First-principles data

Compound  Symmetry  Case  Method  Remark  Result  lab value
BiSbSeTe$_2$  R3m, rhombohedral  -  PBE+D3  doubtful: the gap is so narrow that the bands may be inverted  hole effective mass (harmonic mean over directions) 0.077 m_e  -
W2Se3S  Cm  sheet, 2 layers  PET-MAD-S 1.6+D3(BJ) (machine-learned potential)  -  energy of cleavage 0.5 J m⁻²  -
Ge$_2$SeTe  P2$_1$/m, monoclinic  two-dimensional crystal, N = 2 layers  HSE06@PBE  doubtful: the cells may differ in a second way, such as a distortion that only some of them made, so their differences needn't come from the stated change  CBM depth below vacuum 3.7 eV  -
Ba-Sr-Ga compound BaSrGa$_8$  C2/m, monoclinic  -  MACE-MPA-0 (machine-learned potential)  -  V/N 23 Å3/atom  -
InBi  P4/nmm  (100) surface, 7.4 Å film  PBEsol  doubtful: it includes the strain energy of another functional's geometry  γ$_{surf}$ 0.5 J m⁻²  -
scandium aluminum nitride Sc$_2$AlN$_3$  Cmc2$_1$, orthorhombic  -  PBEsol  -  calculated lowest direct bandgap 0.719 eV  -
CuSn4  -  (110) film, about 8 Å thick, with Al for the outermost Sn  r2SCAN  -  work function Φ 4.3 eV  -
TiSiO$_4$  Cmmm, orthorhombic  (100) surface plane, 12.6 Å slab  r2SCAN  -  ionization potential (IP) 7.9 eV  -
aluminum gallium oxide AlGaO$_3$  R3c, rhombohedral  (11$\bar{2}$0) surface plane, 4.9 Å slab  HSE06@PBE  -  CBM depth below vacuum 4.3 eV  -
indium aluminum nitride InAlN$_2$  I$\bar{4}$2d, tetragonal  (110) surface plane, 6.6 Å slab  PBEsol  -  calculated band gap 1.0 eV  Al0.5In0.5N (alloy, wurtzite, P63mc): optical gap = 2.56 eV (film, sputtered on sapphire, degenerate n-type 10^20-10^21 cm-3, Burstein-Moss shifted)
HfSn$_3$Se$_2$S$_6$  C2/m, monoclinic  -  PBE+D3(BJ)  -  heat of formation -0.7 eV atom⁻¹  -
orthorhombic PtSi  Pnma  -  PBE  doubtful: it includes the strain energy of another functional's geometry  heat of formation -0.6 eV atom⁻¹  formation enthalpy = -120 kJ/mol (298.15 K)
face-centered tetragonal In  -  (001) surface plane, 13.7 Å slab  PW91  -  work function Φ 3.9 eV  In (I4/mmm): work function = 4.09 eV (polycrystal, photoelectric effect)
titanium palladium silicide TiPdSi$_2$  Pmc2$_1$, orthorhombic  (010) surface plane, 14.3 Å slab  PBEsol  -  density of states N(E) averaged over approximately E$_F$ ± 0.2 eV 0.582 states/eV per atom  -
TiSi$_2$C$_3$  P6$_3$mc, hexagonal  -  PBE  doubtful  mean electronic dielectric constant ε$_∞$ 11.18; n$_{avg}$ (long-wavelength limit, mean over directions) 3.344  -
C40 NbSi$_2$  P6$_4$22, hexagonal  (0001) surface plane, 8.8 Å slab  RPBE  -  work function Φ 3.9 eV  NbSi2 (P6222): work function = 4.18 eV (298 K)
In4S2SeTe  P3m1, #156  As on the Se site (As_Se), 1 out of 4  PBE+D3(BJ)  -  lattice parameter a 4.058 Å; unit-cell parameter c 16.36 Å; mean dopant-site bond length (CN = 3) 2.609 Å; per-atom volume change ΔV/V$_0$ -0.740 %  -
orthorhombic GeSe  -  two-dimensional crystal, N = 2 layers  rev-vdW-DF2  -  energy of cleavage 0.5 J m⁻²  -
lanthanum yttrium aluminum oxide La$_3$YAl$_4$O$_{12}$  Im$\bar{3}$m, cubic  -  MACE-MPA-0+D3(BJ) (machine-learned potential)  -  heat of formation -3.5 eV atom⁻¹  -
Cu2HfP2  P-3m1  (10-11) surface, 8.6 Å film  PBEsol  -  γ$_{surf}$ 1.8 J m⁻²  -
2H-CuGaO2  P63/mmc  (10-10) surface, 10.2 Å film  LDA  -  avg. NN distance r$_{NN}$ 1.843 Å; z$_{max}$ − z$_{min}$ of the slab's atomic positions 9.277 Å; shortest nearest-neighbor distance 1.813 Å  -
Ru-Ir compound Ru$_3$Ir  Imm2, orthorhombic  (100) surface plane, 4.0 Å slab  PBEsol  -  calculated band gap 0.0 eV  -
cesium potassium bromide CsKBr$_2$  R$\bar{3}$m, rhombohedral  (11$\bar{2}$0) surface plane, 5.0 Å slab  PBE  -  CBM depth below vacuum 1.6 eV  -
manganese vanadium indium boride MnVInB$_2$  C2/m, monoclinic  -  revTPSS  doubtful: it includes the strain energy of another functional's geometry  heat of formation -0.3 eV atom⁻¹  -
NaZn2Ga2  I4/mmm  (100) surface, 4.0 Å film  LDA  -  avg. NN distance r$_{NN}$ 2.558 Å; z$_{max}$ − z$_{min}$ of the slab's atomic positions 2.318 Å; shortest nearest-neighbor distance 2.429 Å  -
Zn$_2$SiGeP$_4$  I$\bar{4}$, tetragonal  -  revPBE  -  V/N 20 Å3/atom  -
PbSnSeTe  R3m  (11-20) surface, 8.8 Å film  PBEsol  -  avg. NN distance r$_{NN}$ 2.842 Å; z$_{max}$ − z$_{min}$ of the slab's atomic positions 6.769 Å; shortest nearest-neighbor distance 2.755 Å  -
SrCa2Cu3O6  P2/m  Cl substituting for O (site 1 of 2), 1 in 12  PBE  -  substitutional energy 1.7 eV  -
Mo-Pb compound MoPb$_2$  P6$_2$22, hexagonal  (0001) surface plane, 10.1 Å slab  PBEsol  -  avg. NN distance r$_{NN}$ 2.707 Å; z$_{max}$ − z$_{min}$ of the slab's atomic positions 8.460 Å; shortest nearest-neighbor distance 2.257 Å  -
4H-Ge  -  point defect Vac$_{Ge}^{0}$ (site 1 of 2), pure-element reservoirs, 32-atom supercell  PBEsol  -  E$_{form}$ 2.1 eV  -
nickel aluminum silicide Ni$_6$AlSi  P4/mmm, tetragonal  -  PBE  -  lattice parameter a 3.539 Å; unit-cell parameter c 7.063 Å; density ρ 7.643 g/cc; avg. NN distance r$_{NN}$ 2.474 Å; Al–neighbour distance averaged over the 12 closest atoms 2.525 Å  -
yttrium hafnium oxide Y$_2$HfO$_5$  Cmcm, orthorhombic  (001) surface plane, 16.3 Å slab  PBEsol  -  CBM depth below vacuum 1.2 eV  -